DFT results

Zr10KO2N9 [P-3m1, #164], spin-restricted / r²SCAN / volume: 12.6 Å³ per atom
BaGeSi5N8 [Cm, #8] / HSE06 / volume: 12.2 Å³ per atom
Pt2BaO4 [P-1, #2] / r²SCAN / volume: 14.4 Å³ per atom
orthorhombic Mo3Y2O12 [Pbcn, #60] / r²SCAN / volume: 20.9 Å³ per atom; vs measured: Mo3Y2O12 (P-421m): volume = 16.54 Å³/atom (293 K, diffraction)
TiCaTeO6 [Pna21, #33] / r²SCAN / volume: 11.8 Å³ per atom
Li4Zr9N12 [C2/m] / r²SCAN / volume: 11.8 Å³ per atom
Rh6NbZr [P63/mmc, #194] / r²SCAN / volume: 14.8 Å³ per atom
GaS [R3m, #160] / rev-vdW-DF2 / volume: 21.9 Å³ per atom; vs measured: GaS (P63/mmc): volume = 21.57 Å³/atom (diffraction)
As7Cl3 [P-3] / r2SCAN+rVV10 / volume: 26.9 Å³ per atom
ScTh2C2As [P63/mmc, #194] / r²SCAN / volume: 20.1 Å³ per atom
Ag15Cu8Cd(PO4)8 [P1] / r²SCAN / volume: 12.8 Å³ per atom
Ga2Mg21Ca11Na2O36 [P-3m1, #164] / PBE0 / volume: 10.7 Å³ per atom
TiSbTe [P4/nmm, #129] / r²SCAN / volume: 23.7 Å³ per atom
CuTaO3 [R-3] / r²SCAN / volume: 11.6 Å³ per atom
Sr2La2O5 [Cmce] / HSE06 / volume: 15.9 Å³ per atom
TaSi2 [Cmcm, #63] / r²SCAN / volume: 14.9 Å³ per atom; vs measured: TaSi2 (P6422): volume = 14.47 Å³/atom (diffraction)
Ge2Si5H2 [Cm, #8] / r2SCAN+D4 / volume: 21.1 Å³ per atom
SnCaN2 [R-3m, #166] / r2SCAN+rVV10 / volume: 13.0 Å³ per atom
Cu2BaSi [Pmmn, #59] / r²SCAN / volume: 21.1 Å³ per atom
BaZn3N3H6ClF4 [P1, #1] / r²SCAN / volume: 13.2 Å³ per atom
Ru2CaB2 [Fddd, #70] / r²SCAN / volume: 14.5 Å³ per atom
TiCuO3 [P-1, #2] / r2SCAN+U / volume: 10.5 Å³ per atom
CdSc4HfAs6O24 [Cm, #8] / r²SCAN / volume: 11.8 Å³ per atom
SrCaHf2O6 [P42/nmc] / r2SCAN+rVV10 / volume: 13.1 Å³ per atom